Computed values

Task: estimate the r²SCAN+rVV10 on rev-vdW-DF2 geometries result for an ordered monolayer of the carboxylic acid C9H18O2 (R-COOH → RCOO* + H*, R = octyl, H* on a surface anion) on pristine (101) face of TiO<sub>2</sub> in the anatase structure (2.58 molecules per nm², 1 per cell) (remark: this kind of calculation missed its lab check; such changes were mostly too negative).
Answer: work function change upon coating (vacuum level shift, no band bending) -1.35 eV

Task: estimate the r²SCAN+rVV10 result for a surface Ru atom (bonded to H, O and 9 Ru; 1.1 Å below the adsorbate-free surface's top heavy atom; one of 2 alike) beside reacted H2Se (split into HSe (on Ru) and H (on Ru)) on (0001) face of ruthenium with 25% of its hcp hollows filled by oxygen in a 2×2 superstructure (coverage 0.99 per nm²) (remark: other products may be lower).
Answer: Ru-H bond distance 1.85 Å, Ru-O bond distance 2.01 Å, minimum Ru–Ru bond length 2.55 Å and max. Ru-Ru bond distance 2.85 Å

Q: What does r²SCAN+rVV10 give for wurtzite AlN alloyed with In at 33.3% of the cation sites ((0001) film at +2% biaxial strain, one quasi-random Al32In16N48 cell) (remark: this method missed its lab check)?
A: The ε<sub>∞</sub>,⊥ is 5.11 and the electronic dielectric constant along [0001] is 5.27.

Task: estimate the DFT-HSE06 result for a B<sub>Al</sub> center in monoclinic YAl<sub>3</sub>N<sub>4</sub> [Cm, no. 8] (an ordered alloy, on the 2a site with 4 N neighbours at a mean 1.92 Å, with the pure elements as reservoirs) (remark: not checked against measurements).
Answer: formation energy ΔE<sub>f</sub> with the Fermi level at the center of the bandgap 1.85 eV, energetically most favorable charge state, Fermi level halfway between VBM and CBM 0.00 e, defect formation energy at the valence band maximum (q = 0) 1.85 eV and defect formation energy at the valence band maximum (q = -1) 5.58 eV

Task: estimate the rev-vdW-DF2 result for an adlayer of atomic Cl on Al-terminated RuAl(100) (1.07 nm² cell) (remark: not checked against measurements; the surface itself rearranges; at best metastable in rev-vdW-DF2).
Answer: average formation energy per adsorbate at a coverage of 12.1 nm⁻², relative to gas-phase Cl<sub>2</sub> -1.76 eV

Task: estimate the rev-vdW-DF2 on r²SCAN+rVV10 geometries result for one Kr atom in densified a-SiO<sub>2</sub> (at one cell's lowest site, centred 2.77 Å from the nearest atom of the undisturbed glass, closest contact Kr to O 2.93 Å) (remark: not checked against measurements; the glass is a bond-switching model).
Answer: gas insertion energy E<sub>ins</sub> (w.r.t. the free gas, negative for binding) 0.35 eV

Q: What does DFT-r2SCAN give for (Zn, Si)-codoped w-AlN with Zn on 16.7% and Si on 16.7% of cation sites ((0001) film at +1% biaxial strain, one quasi-random Al32Zn8Si8N48 cell, single domain) (remark: the same calculation in r2SCAN+rVV10 missed its lab check)?
A: The piezoelectric strain coefficient d<sub>33</sub>,f of a clamped thin film, normal to the film plane is 3.62 pm/V.

Task: estimate the DFT-r2SCAN result for cubic Mo [Im-3m, no. 229] (in tension along [111], other stresses relaxed).
Answer: stiffness of the softest long-wavelength acoustic mode at a tensile strain of 15% 64.5 GPa and stiffness of the softest long-wavelength acoustic mode at a tensile strain of 20% 45.1 GPa

Task: estimate the DD-RSH-CAM result for a Ru<sub>i</sub> center in cubic ZnTe [F-43m, no. 216].
Answer: nearest-neighbour Ru–Zn distance, charge state +2 2.82 Å, nearest-neighbour Ru–Zn distance, charge state +1 2.76 Å, nearest-neighbour Ru–Zn distance, charge state 0 2.66 Å and nearest-neighbour Ru–Zn distance, charge state -2 2.45 Å

Task: estimate the CCSD(T)//ωB97X-D3(BJ) result for the gas-phase dissociative electron attachment e⁻ + GeClI2 → GeI2 + Cl⁻ (remark: not checked against measurements).
Answer: 0 K thermochemical limit for the reaction -1.36 eV

Task: estimate the RPBE + dilute-defect thermodynamics result for Al_Ni antisite paired with an Ni interstitial in orthorhombic Al<sub>3</sub>Ni [Pnma, no. 62] (lowest such form found) (remark: not checked against measurements).
Answer: E<sub>f</sub>^eff (300 °C, stoichiometric) 1.84 eV, Arrhenius formation energy at 300 °C in Al-rich material (0.2 at.% excess Al) 1.52 eV and Arrhenius formation energy at 300 °C in Ni-rich material (0.2 at.% excess Ni) 2.08 eV

Task: estimate the detailed balance with unit sticking on optB88-vdW//rev-vdW-DF2 result for cyclo[CH<sub>2</sub>CH<sub>2</sub>CH<sub>2</sub>CH<sub>2</sub>CH<sub>2</sub>](ads) on CoSi<sub>2</sub>(111), Si-terminated (remark: the same calculation in rev-vdW-DF2 missed its lab check on binding energies).
Answer: log10(k<sub>des</sub>/s⁻¹) at 200 °C 10.9, log10(k<sub>des</sub>/s⁻¹) at 300 °C 11.7 and log10(k<sub>des</sub>/s⁻¹) at 400 °C 12.2

Task: estimate the DFT-r2SCAN result for a Ga atom (bonded to 6 O; to 5 O without the defect; 3.49 Å from the defect) at an O vacancy holding one H (charge -1; as H on metal; the missing O was bonded to 3 In and 1 Zn; nearest metals Zn at 1.5 Å, Zn at 1.7 Å, Zn at 1.8 Å, Zn at 2.4 Å and Zn at 3.2 Å) in amorphous form of InGaZnO<sub>4</sub> (remark: such values missed their lab check; a learned potential made the glass; metals trap two of the electrons, and in HSE06 such forms are almost never as stable as charge +1; includes a lasting rearrangement of the glass).
Answer: ⁷¹Ga C_Q 14.5 MHz and asymmetry parameter of the nuclear quadrupole interaction 0.81

Task: estimate the PBEsol ΔSCF on r²SCAN+rVV10 geometries result for a C atom (bonded to 3 H and C; one of 2 alike) of intact adsorbed acetylacetone (enol) on bare TiN(100) surface (coverage 0.86 per nm²) (remark: not checked against measurements; the hole is probably overscreened in this small cell).
Answer: core-level C 1s binding-energy shift (relative to C bonded to 3 H and C in gaseous Hacac, 1.49 Å from its heavy neighbour, after adding the adsorbate-free surface's work function) -3.09 eV

Task: estimate the LAK on r²SCAN geometries result for an O atom (bonded to 3 In and 1 Zn; 3.95 Å from the defect) at an O vacancy (charge 0; the missing O was bonded to 4 In; nearest metals In at 2.2 Å, In at 2.2 Å, In at 2.4 Å, In at 2.4 Å and In at 3.1 Å) in amorphous multicomponent oxide with In, Ga and Zn cations in a mole ratio of 4:2:3 (remark: such values missed their lab check; a learned potential made the glass).
Answer: nuclear quadrupole coupling constant C_Q of ¹⁷O 2.92 MHz

Task: estimate the r²SCAN+rVV10 on r²SCAN geometries result for an interstitial Na atom in Si-rich hydrogenated amorphous silicon nitride (a-SiN:H) containing 13 at.% H (Fermi level at mid-gap) (remark: not checked against measurements; the glass is a bond-switching model).
Answer: charge state with the lowest formation energy 1 e

Q: What does HSE06 on r²SCAN geometries give for an O atom (bonded to 2 In and 2 Zn at 1.96 to 2.31 Å) in amorphous In-Ga-Zn oxide (In:Ga:Zn = 3:1:2) (defect-free, quenched sample 1) (remark: such values missed their lab check; a learned potential made the glass; the sign means little, as η is near 1)?
A: The nuclear quadrupole coupling constant C_Q of ¹⁷O is -3.24 MHz.

Task: estimate the LC-ωPBE-D3(BJ)/SMD//B3LYP-D4 result for the conversion of Si(OH)<sub>3</sub>(CH<sub>2</sub>CH<sub>3</sub>) and H<sub>2</sub>O to CH<sub>3</sub>(CH<sub>3</sub>) and Si(OH)<sub>4</sub> in an aqueous medium (undissociated molecules at 1 mol/L in pure water, no explicit solvent) (remark: checked against only a few measurements).
Answer: Gibbs free energy of reaction at 25 °C -101.7 kJ/mol

Q: What does ωB97M-V//r²SCAN+rVV10 give for the etch step *InF4 + *O + HF(g) + HF(g) → *InF4-F + *O-H + HF(g) (HF splitting its H-F bond over InF4 and O, with a second HF as the proton's relay) on fluorinated bixbyite In2O3(111), with 10.1 F per nm² (1.78 nm² cell) (remark: not checked against measurements; a barrierless path may exist; a higher saddle may lie on the way; the saddle covers only a later part of the step; the saddle may be that of another motion; the surface has many forms, and lower ones may exist)?
A: The ΔE<sub>TS</sub> (relative to the separated reactants) is -1.39 eV.

Q: What does DFT-r2SCAN give for wurtzite Al<sub>0.75</sub>Sc<sub>0.25</sub>N alloyed with Y at 8.33% of the cation sites ((0001) film at +3% biaxial strain, one quasi-random Al32Sc12Y4N48 cell) (remark: not checked against measurements)?
A: The piezoelectrically stiffened longitudinal sound velocity along the c axis is 8.31 km/s.

Task: estimate the RPBE at r²SCAN's lattice result for B on Si's site next to interstitial H in 4H-SiC [P63mc] (4H polytype, charge 0, C3v symmetry, local vibrational mode: the 3rd highest of 3, a bend or wag of H across its bond to C, 2-fold degenerate, in a phonon gap) (remark: its lab check passed, but had no case like this).
Answer: vibrational wavenumber in the harmonic approximation using a cell with 96 sites and a single k point 631 cm^-1

Task: estimate the optB88-vdW//rev-vdW-DF2 result for the reaction TiBr4(g) + 9/2 SiH2Cl2(g) → TiSi(s) + 3 SiHCl3(g) + 1/2 SiBr2(g) + 3/2 H2(g) + 3 HBr(g) (remark: this method missed its lab check, putting depositions too far uphill).
Answer: electronic energy of reaction 3.35 eV, ΔG at 200 °C with each gas at 1 bar 1.93 eV, ΔG at 300 °C with each gas at 1 bar 1.67 eV and ΔG at 400 °C with each gas at 1 bar 1.41 eV

Task: estimate the DFT-r2SCAN result for missing O atom with F added, near the boundary of amorphous Al<sub>2</sub>O<sub>3</sub> on amorphous In<sub>3</sub>GaZn<sub>2</sub>O<sub>8</sub> (1.3 Å into the amorphous Al2O3 from interface 1) (remark: one site in one model; a nearby site is lower; a lower state of another sort isn't counted; a lower structure may be missing; not checked against measurements).
Answer: E<sub>bind</sub> of F (isolated-atom reference, positive = stable against loss of the atom), E<sub>F</sub> at the amorphous In<sub>3</sub>GaZn<sub>2</sub>O<sub>8</sub> VBM 4.62 eV, detachment energy of fluorine as a free atom when the Fermi level lies at midgap of amorphous In<sub>3</sub>GaZn<sub>2</sub>O<sub>8</sub> 5.21 eV and E<sub>b</sub>(F) at E<sub>F</sub> = E<sub>C</sub> of a-In<sub>3</sub>GaZn<sub>2</sub>O<sub>8</sub> (vs. free F atom, E<sub>b</sub> > 0 means bound) 5.80 eV

Q: What does harmonic transition-state theory on r²SCAN+rVV10//rev-vdW-DF2 give for the reaction RhCl(PF3)2* → RhCl(PF3)* + PF3* on Rh(111) precovered with 5.1 C2H5 per nm² (1.57 nm² cell) (remark: the same calculation in rev-vdW-DF2 missed its lab check on clean surfaces' barriers; the slab's lower magnetic state isn't used; may be too fast, as any rise to the separated fragments isn't counted)?
A: The log₁₀ of the forward rate constant k<sub>f</sub> (s⁻¹) at 200 °C is 11.1, the log₁₀ of the forward rate constant k<sub>f</sub> (s⁻¹) at 300 °C is 11.4, the log₁₀ of the forward rate constant k<sub>f</sub> (s⁻¹) at 400 °C is 11.6 and the log10 of the probability of reaction per impinging gas molecule at 300 °C, provided the layer does not block it is 0.0.

Task: estimate the DFT-r2SCAN result for an O atom (bonded to 1 In and 3 Zn; 3.71 Å from the defect) at an O vacancy (charge 0; the missing O was bonded to 2 In and 2 Zn; nearest metals In at 2.0 Å, In at 2.2 Å, Zn at 2.6 Å, Zn at 3.1 Å and In at 3.7 Å) in amorphous multicomponent oxide with In, Ga and Zn cations in a mole ratio of 2:1:2 (remark: not checked against measurements; a learned potential made the glass; it may ionize in a larger cell; with the core hole its sign may differ).
Answer: initial-state O 1s core-level binding energy shift relative to the O average in the defect-free film 0.14 eV and initial-state O 1s core-level binding energy shift relative to the same atom in the defect-free structure 0.32 eV

Task: estimate the DFT-PBEsol result for a V<sub>Al</sub> center in cubic Al<sub>3</sub>Sc [Pm-3m, no. 221] (remark: the same calculation in r2SCAN missed its lab check on diffusion in compounds).
Answer: effective defect formation energy in the stoichiometric compound at 300 °C 1.29 eV

Task: estimate the ωB97M-V//ωB97X-D3(BJ) result for the gas-phase ion-pair formation e⁻ + ZnMe(OAc) → ZnMe⁺ + OAc⁻ + e⁻ (remark: not checked against measurements).
Answer: 0 K thermochemical limit for the reaction 8.64 eV

Q: What does r²SCAN+rVV10 give for EtSH adsorbed on Si(111), with one CH3 on each top Si atom (coverage 0.87 per nm², intact)?
A: The shortest non-bonded adsorbate H to surface H distance is 2.30 Å.

Task: estimate the optB88-vdW//rev-vdW-DF2 result for the (2 1 3) surface of tetragonal Pt<sub>2</sub>Si [I4/mmm, no. 139] (outer planes as cut: Pt/Pt/Si/Pt at depths of 0.0/0.7/1.0/1.3 Å, axes: 4.0 × 4.0 × 6.0 Å) (remark: not checked against measurements).
Answer: electron work function 5.1 eV
Experimentally, Pt2Si (I4/mmm) has a work function of 5.17 eV (photoemission in ultrahigh vacuum).

Q: What does PBEsol with spin–orbit coupling + Landauer transport give for the Σ11 (113)[1-10] symmetric tilt grain boundary in fcc Ir (remark: the same calculation in r2SCAN missed its lab check)?
A: The area-specific resistance is 0.331 fΩ m², the average reflection probability R is 39.1 % and the areal Landauer conductance is 1.181 ×10¹⁵ S/m².

Q: What does HSE06 ΔSCF on r²SCAN+rVV10 geometries give for a Ga atom (in C2H6Ga; bonded to 2 C, and to Ge of the surface) of reacted GaMe3 (split into C2H6Ga (on Ge) and CH3 (on Ge)) on clean Ge(100)-p(2×2) with buckled dimers (coverage 0.78 per nm²) (remark: its lab check passed, but had no case like this; its calibration, in a metal, may not carry over; other products may be lower)?
A: The gallium 2p3/2 ionisation energy referred to the adsorbate-free surface's vacuum level after calibration against a single measured line is 1121.80 eV.

Q: What does transition-state theory on RPBE//r²SCAN+rVV10 give for the reaction SiH4(g) + Cl* → H* + SiH3Cl(g) (exchange with a surface group; the two bonds swap partners) at a surface Si atom on Si(001)-2x1:Cl containing one Ge atom in the subsurface position right below the reaction site (2.36 nm² cell) (remark: not checked against measurements)?
A: The base-10 logarithm of the per-site rate (s⁻¹, per free site) of barrier crossing from the gas at 1 Torr and 400 °C is -13.6, the base-10 logarithm of the per-site rate (s⁻¹, per free site) of barrier crossing from the gas at 1 Torr and 600 °C is -9.8, the base-10 logarithm of the per-site rate (s⁻¹, per free site) of barrier crossing from the gas at 1 Torr and 800 °C is -7.3 and the base-10 logarithm of the per-site rate (s⁻¹, per free site) of barrier crossing from the gas at 1 Torr and 1000 °C is -5.6.